First-principles data

Crystal & Space group & Case & experimental value & Theory & Remark & Result \\
\hline
LaSn2 & Imma & no spin & - & r²SCAN+rVV10 & - & density 7.14 g/cm³; cohesive energy 4.37 eV/atom; states at Fermi level 0.47 per eV per atom \\
CuGaSe2, doped with 10^18.8 cm⁻³ Li, grown at 950 °C with anion share 1 and copper share 0.5 & - & - & - & HSE (33% exact exchange) defect energies with mass action & a lower limit & log10 of the solubility per cm³ 21.50 \\
B2 MgHg & - & - & - & GGA-PBE & - & density 8.70 g/cm³; energy above competing phases -48 meV/atom; cohesive energy 1.07 eV/atom; states at Fermi level 0.35 per eV per atom \\
Hf$_{2}$MoPd & Fm-3m, cubic & - & - & r²SCAN+rVV10 & - & formation energy -0.41 eV per atom \\
RbLuSe2 & R-3m & - & - & r²SCAN+rVV10 & - & density 6.01 g/cm³; energy above competing phases -187 meV/atom; cohesive energy 4.68 eV/atom \\
4H-SiC, doped with 10^20.2 cm⁻³ Al and 10^19 cm⁻³ N, grown at 1600 °C with anion share 0.7 & - & - & - & r²SCAN & - & log10 of the holes per cm³ 19.71; acceptor level 0.160 eV; log10 of the compensating charge per cm³ 18.06; supersaturation 0.134 eV \\
Fe$_2$CeSi$_2$ & No. 139 & non-spin-polarized & - & r²SCAN & - & formation energy -0.46 eV per atom \\
K$_{4}$SnO$_{4}$ (potassium orthostannate) & P-1, triclinic & - & density 3.12 g/cm³ & r²SCAN & - & density 3.13 g/cm³; energy above competing phases -99 meV/atom; cohesive energy 3.68 eV/atom \\
Ru: the Ru(0001) surface with 2 Cl and 1 Cu added, and 1 Ru removed, structure 285f9e & - & - & - & PBEsol & - & energy from the start 2.45 eV \\
GaO(OH) (gallium oxide hydroxide) & P2$_{1}$/c, monoclinic & - & GaO(OH) (Pnma): band gap 4.9 eV (nanostructure, UV-vis absorption) & HSE & - & calculated band gap 5.16 eV \\
KScCl$_{2}$F$_{2}$ (001) surface & P4/mmm, tetragonal & alternative slab cut & - & r²SCAN & may be polar & surface energy 1.36 J/m² \\
KHF$_{2}$ (potassium acid fluoride) & Pnnm, orthorhombic & - & - & r²SCAN+rVV10 & - & net magnetic moment 0.00 μB per atom \\